crystal	symmetry	experimental value	functional	V/N [Å³ per atom]
Mg₄PdZn	I422	-	DFT-r2SCAN	18.9
TaMn₃Pt₁₂	P4/mmm	-	DFT-r2SCAN	15.1
BaCuHg₂F₈	P1̄	-	r²SCAN+U	15.3
Dy₃Os	Pnma	-	DFT-r2SCAN	26.2
LiRhZnSn	F-43m	-	DFT-r2SCAN	15.1
C₇H₇N₃O₃	Pmn2₁	volume = 10.04 Å³/atom (100 K, diffraction)	r²SCAN+rVV10	9.5
BeSeO4·4H2O	Cmce	-	r²SCAN+rVV10	9.8
CaVP4O12	C2/c	-	r²SCAN+U	13.2
Y₂Pt₂Au	P4/mbm	-	DFT-r2SCAN	21.2
Cs2Li2SrF7	C2/m	-	DFT-r2SCAN	15.3
FeAlO₃	R3̄	FeAlO3 (Pna21): volume = 9.82 Å³/atom (30 K, diffraction)	r²SCAN+U	9.4
YGaIrO₆	P3̄1c	-	DFT-r2SCAN	12.1
Pu2Ti2O5Se2	I4/mmm	-	DFT-r2SCAN	16.1
Sr₂PtAu₃In₄	P4̄m2	-	DFT-r2SCAN	24.7
Tl₂MgBr₈	C2/c	-	r²SCAN+rVV10	32.5
Sc₅Re₂₄	I4̄3m	volume = 15.49 Å³/atom (diffraction)	DFT-r2SCAN	15.7
Hf₂CoCu₃Al₂	P3m1	-	DFT-r2SCAN	14.8
Rb₃CeU₂Te₆	C2/m	-	r²SCAN+rVV10	39.4
gamma-FeO(OH)	Cmc2₁	volume = 9.31 Å³/atom (diffraction)	r²SCAN+U+rVV10	9.2
C₁₆H₁₀BrNO₄	P1̄	-	r²SCAN+rVV10	10.4
NbFe₄Al	F4̄3m	-	DFT-r2SCAN	13.1
MnFe₂F₈	I4̄2m	-	r²SCAN+U	11.4
AgAu₂	I4/mmm	-	DFT-r2SCAN	17.4
La11Rh4Ag9	Cmmm	-	DFT-r2SCAN	25.6